When Hg2SSe in P3m1 (+2% uniaxial strain along [0001]) is calculated with GGA-PBEsol, the energy relative to the unstrained cell is 2.091 meV/atom and the uniaxial stress, positive in tension is 1.286 GPa.
We ran GGA-PBE on a sheet of Cr2PbGeI2 (remark: doubtful) and found that its work function is 4.52 eV.
We ran GGA-PBEsol on Al₃InN₃As in No. 156 and found that its volume is 14.2 Å³ per atom.
We ran r²SCAN on Pd3Al7 in Im-3m (remark: doubtful) and found that its density of states within about 0.4 eV of the Fermi level is 0.227 states/eV per atom.
We ran DFT-LDA on TaSe₂ in No. 166 and found that its density of states within about 0.2 eV of the Fermi level is 0.531 states/eV per atom and its mean Fermi velocity is 5.293 10⁵ m/s.
When MoNbO₅ in No. 38 (+2.4% (001) biaxial strain) is calculated with GGA-PBEsol, the density of states within about 0.2 eV of the Fermi level is 0.322 states/eV per atom, the spin polarisation near the Fermi level is 40.22 %, the largest spin moment on one atom is 0.295 μB and the mean in-plane stress, positive in tension is 9.996 GPa.
We ran PET-OMat-S (machine-learned potential) on CrRuN₂ in No. 156 and found that its bulk modulus is 209 GPa.
We ran PBE+D3(BJ) on ordered ZrSnS₀.₅Se₃.₅ in No. 8 (-4.5% (100) biaxial strain, out-of-plane dimension fixed) and found that its density of states within about 0.4 eV of the Fermi level is 0.220 states/eV per atom, its energy relative to the unstrained cell is 42.51 meV/atom and its mean in-plane stress, positive in tension is -6.559 GPa.
We ran GGA-PBE on ordered Ba₀.₅Sr₀.₅NbO₃ in No. 123 and found that its density of states at the Fermi level is 0.247 states/eV per atom.
When Cr₅Te₈ in No. 12 (+1% (001) biaxial strain) is calculated with GGA-PBE, the net magnetic moment is 0.65 μB per atom. As measured, unstrained CrTe1.6 (alloy, C2/m) has a saturation moment per atom of 0.9231 μB (saturation magnetization).
We ran GGA-PBEsol on D019 Fe₃Ge and found that its net magnetic moment is 1.60 μB per atom. Measurements on it find a saturation moment per atom of 1.65 μB (hexagonal D0_19 (ε), 0 K).
We ran GFN1-xTB (tight binding) on AlB₅N₆ in No. 155 (+2% (0001) biaxial strain) and found that its mean electron effective mass is 1.28 electron masses.
When SnFe₂PbO₆ in No. 146 is calculated with PBE+U, the largest spin moment on one atom is 4.119 μB.
When a 2D slab of PtSe₂ is calculated with GGA-PBE (remark: without LO-TO splitting), the highest zone-center phonon frequency is 223 cm⁻¹.
When zinc-blende GaAs in F-43m is calculated with r²SCAN, the volume is 22.7 Å³ per atom. Experimentally, GaAs (F-43m) has a volume of 22.59 Å³/atom (diffraction).
When cubic BaSnO3 in Pm-3m (on the lattice of PbSnO3) is calculated with PET-OMAD-S (machine-learned potential), the bulk modulus is 178 GPa. Experimentally, unstrained BaSnO3 (cubic, Pm-3m) has a bulk modulus of 146 GPa (ceramic).
We ran PET-OMAD-S+D3(BJ) (machine-learned potential) on VBiC₂ in No. 186 (remark: doubtful: it relaxed to a cell whose proportions differ from the given one's by over 8%) and found that its formation energy is 0.98 eV per atom.
We ran r²SCAN on FeAgOS in No. 160 and found that its density of states within about 0.2 eV of the Fermi level is 0.692 states/eV per atom, its mean Fermi velocity is 2.582 10⁵ m/s, its spin polarisation near the Fermi level is -12.59 % and its largest spin moment on one atom is 3.409 μB.
When B2 MgLu in Pm-3m is calculated with DFT-LDA, the density of states within about 0.2 eV of the Fermi level is 1.165 states/eV per atom, the mean Fermi velocity is 3.498 10⁵ m/s, the Drude plasma energy (mean over directions) is 4.592 eV and the resistivity times mean free path, ρλ (mean over directions) is 10.26 10⁻¹⁶ Ω m².
We ran LAK on CaTiB4C4 in P4/m (-1% biaxial strain in the (001) plane) and found that its computed band gap is 0.00 eV.
When cubic CsCdCl3 in Pm-3m is calculated with r²SCAN+rVV10, the volume is 28.5 Å³ per atom. In the lab, it shows a volume of 28.12 Å³/atom (diffraction).
We ran HSE03 on WSTe in No. 164 and found that its computed smallest direct gap is 1.884 eV.
We ran HSE06@PBE on LaNaCs₂Cl₆ in No. 123 (at 6 GPa) and found that its computed smallest direct gap is 5.310 eV.
When a 2D slab of InSe is calculated with HSE06@PBE, the computed band gap is 2.41 eV.
We ran PET-OMat-S (machine-learned potential) on SnGe₂Te₃ in No. 8 (-1% (100) biaxial strain) and found that its volume is 29.8 Å³ per atom.
We ran GGA-PBEsol on Si₂CGe in No. 156 (+3% (0001) biaxial strain) and found that its lattice constant a is 3.595 Å, its lattice constant c is 5.886 Å, its density is 3.548 g/cm³, its mean distance to the nearest neighbour is 2.070 Å, its shortest distance from Ge to its first shell of neighbours is 2.164 Å and its longest distance from Ge to its first shell of neighbours is 2.164 Å.
We ran PET-MAD-S 1.6 (machine-learned potential) on TiWSi4 in Amm2 (remark: without LO-TO splitting) and found that its highest zone-center phonon frequency is 435 cm⁻¹.
We ran r²SCAN on HfCd3 in I4/mmm and found that its volume is 20.8 Å³ per atom.
When RbLiBi2O6 in R32 is calculated with GGA-PBEsol, the formation energy is -1.12 eV per atom.
When ordered Sc₀.₅Ga₀.₂₅Al₀.₂₅N in No. 44 (ε_[010] = +1.5%, uniaxial) is calculated with PBE0, the computed smallest direct gap is 2.590 eV.
We ran HSE06@PBE on BiCs₂SbO₄ in No. 5 (C2 atomic arrangement with 100% mixed pairs) and found that its computed band gap is 3.33 eV.
We ran GGA-PBE on Al₆Re in No. 63 (ε_[100] = +1.6%, uniaxial) and found that its volume is 16.5 Å³ per atom.